Zr3O2 [No. 44]
functional: DFT (r2SCAN)
formation enthalpy: -2.32 eV per atom

technetium mononitride [No. 221]
functional: DFT (r2SCAN)
V/N: 10.8 A^3/atom

MnCoGa2 [R-3m]
functional: DFT (r2SCAN)
magnetic moment per atom: 0.00 μ_B/atom
observed: MnCoGa2 (Fm-3m): saturation moment per atom = 0.335 μB (5 K, magnetometry)

samarium(III) nitride [No. 225]
functional: DFT (r2SCAN)
ρ: 8.42 g/cm3
energy above the convex hull of competing phases: -287 meV atom⁻¹
observed: density = 8.494 g/cm³ (X-ray)

lanthanum dialuminide [No. 74]
functional: DFT (r2SCAN)
modulus of rigidity (G): 47 GPa
Young's modulus E: 113 GPa

ZrO2 [C2/m]
functional: DFT (r2SCAN)
V/N: 15.8 A^3/atom
observed: ZrO2 (P21/c): volume = 11.73 Å³/atom (298 K, diffraction)

Ir2Au3 [No. 166]
functional: DFT (r2SCAN)
magnetic moment per atom: 0.00 μ_B/atom

InSbO4 [P21212], no spin
functional: DFT (r2SCAN)
calculated electronic band gap: 1.66 eV

Mn6MoO12 [No. 148]
functional: DFT (r2SCAN)
maximum local magnetic moment: 3.26 Bohr magnetons
saturation magnetization: 0.00 T
E(lowest non-FM order) − E(FM): -7 meV per magnetic atom

TiMnSi4 [No. 22], double counting: fixed, bands: pbesol, kelvin: 600
functional: PBEsol+DMFT at 600 K with a fixed double counting, paramagnetic
energy gap from paramagnetic DMFT: 0.0 eV
m*/m_DFT from DMFT: 1.67
DMFT Sommerfeld coefficient per mole of formula units: 23.3 mJ/(mol K²)
DMFT persistent local moment: 0.70 Bohr magnetons
instantaneous on-site magnetic moment m_inst (DMFT): 2 Bohr magnetons

Rh2Pt3Zn3 [No. 10]
functional: DFT (r2SCAN)
V/N: 14.1 A^3/atom

BeMnF6 [P21/c]
functional: DFT (r2SCAN)
V/N: 12.5 A^3/atom